DFT results

crystal, space group, system, theory, remark, result, measured
TaCu2TlS4, "Ama2, #40", -, hybrid DFT (HSE06), -, calculated bandgap energy 2.75 eV, -
AuBi7K24Cl48, "P-1, #2", -, HSEsol, -, volume 30.1 Å^3/atom, -
SnCuAgTe3, "P2_1/m, #11", (001)-oriented surface, r2SCAN+rVV10, -, work function Φ 4.59 eV, -
SnNaTe, "P-3m1, #164", -, hybrid DFT (HSE06), -, calculated bandgap energy 0.00 eV, -
bismuth oxide, "Pbcn, #60", -, DFT (r2SCAN), -, bulk elastic modulus 32 GPa, "Bi2O3 (alpha, monoclinic, P21/c): bulk modulus = 85.4 GPa (powder, 300 K, high-pressure synchrotron XRD)"
SnCu3, "Cmcm, #63", -, DFT (r2SCAN), -, formation energy per atom 0.03 eV atom⁻¹, SnCu3 (ε): formation enthalpy = -33 kJ/mol (298 K)
Ge3Te2O12, "P2_1/c, #14", -, HSEsol, -, volume 13.2 Å^3/atom, -
BeAg2O4, "P4/nmm, #129", -, r2SCAN+rVV10, -, ρ 5.83 g cm⁻³; energy relative to competing phases 103 meV atom⁻¹; E_coh per atom 3.97 eV atom⁻¹, -
InBiTe2, "R-3m, #166", -, HSE06 with spin-orbit coupling, -, calculated bandgap energy 0.15 eV, -
Cu3La3Sb4, "I-43d, #220", -, hybrid DFT (HSE06), -, calculated direct band gap 0.57 eV; calculated Eg (with SOC) 0.41 eV, -
MnTa4Si3, "I4/mcm, #140", (310)-oriented surface, DFT (r2SCAN), -, surface energy per unit area 2.61 J m⁻², -
V7Nb7MgAsO32, "P1, #1", -, r2SCAN+U, -, volume 10.6 Å^3/atom, -
CsKC4Bi3Se, "Pm, #6", -, r2SCAN+rVV10, -, net magnetic moment μ 0.00 μB per atom, -
Na6SeS5, P-62m, (30-34) surface, r2SCAN+rVV10, -, surface energy per unit area 0.51 J m⁻², -
InHgK3TeS3, "P2_1/c, #14", S vacancy defect (VS), the study of a defect in HSE06 (with r2SCAN's lattice and size correction), -, donor ionisation energy EC − ED calculated with HSE06 1.93 eV; EA − E_VBM of the defect (HSE06) 2.16 eV; depth of the deepest anion vacancy level from the nearest band edge (HSE06) 0.49 eV, -
TaRuO4, "I4_1md, #109", -, DFT (r2SCAN), -, volume 11.2 Å^3/atom, -
Sn2NiLa, "Cmcm, #63", "(151)-oriented surface, ISPIN = 1", DFT (r2SCAN), -, surface energy per unit area 1.01 J m⁻², -
Zr3HgPbB4Bi, "P3m1, #156", -, DFT (r2SCAN), -, volume 17.3 Å^3/atom, -
InLi6N3, "Cc, #9", -, DFT (r2SCAN), -, volume 9.7 Å^3/atom, -
BeGeSi2As2, "Cmc2_1, #36", -, HSE06 with spin-orbit coupling, -, difference between the direct and fundamental band gaps (HSE06+SOC) 0.09 eV; HSE06 energy gap without minus with spin-orbit interaction 0.06 eV, -
Al2GaP3, "Cmc2_1, #36", H at an interstitial site (H_i), DFT (r2SCAN), -, partial atomic volume of a single added H atom 10.1 Å3; H-induced change in net cell magnetic moment (one atom added) 0.00 μB, -
Ca3Al2Si3O12, Ia-3d, -, DFT (r2SCAN), -, self-trapping energy EST of a hole 0.77 eV; STH level depth 2.03 eV, -
chalcopyrite CuInSe2, I-42d, -, hybrid DFT (HSE06), -, calculated direct band gap 0.76 eV; calculated Eg (with SOC) 0.67 eV, "band gap = 0.92 eV (powder, diffuse reflectance), band gap = 1.04 eV (chalcopyrite, 300 K)"
Ga13Cs3As10, "R-3, #148", -, r2SCAN+rVV10, -, ρ 5.46 g cm⁻³; energy relative to competing phases 17 meV atom⁻¹; E_coh per atom 3.21 eV atom⁻¹, -
InKB2N2, "P31m, #157", -, DFT (r2SCAN), -, ρ 2.68 g cm⁻³; energy relative to competing phases 76 meV atom⁻¹; E_coh per atom 5.12 eV atom⁻¹; Fermi-level density of states 0.21 per eV per atom, -
Y2Mg2B2N5Cl, R-3m, -, DFT (r2SCAN), -, volume 13.9 Å^3/atom, -
ordered Cd0.5Zn0.5MnTe2, "I-42m, #121", -, r2SCAN+rVV10, -, volume 31.0 Å^3/atom, -
CuLaSb2, "I4/mmm, #139", (112)-oriented surface, DFT (r2SCAN), perhaps lowered by a distortion, surface energy per unit area 0.77 J m⁻², -
Be2Pt3Th, "P6/mmm, #191", "neutral Pt vacancy defect (VPt), platinum chemical potential at its upper limit", DFT (r2SCAN), -, E_form 2.84 eV, -
Ti3TaOs5Ge, P21/m, (001) surface, DFT (r2SCAN), -, surface energy per unit area 2.62 J m⁻², -
CdMgSrP2, "P2_1/c, #14", "temperature: 300, carriers: holes, doping: 19", DFT (r2SCAN), -, "p-type power factor anisotropy at 300 K (AMSET, best-axis peak over worst-axis value at the same doping) 1.1; p-type zT_max at 300 K for an assumed κ_lat 0.36; hole deformation potential 2.0 eV; electronic dielectric constant supplied to AMSET 8.0; static dielectric constant used in AMSET 14.9", -
AgPbBiO2Te, P4/nmm, -, r2SCAN+rVV10, -, rigidity modulus 29 GPa; elastic modulus (E) 74 GPa, -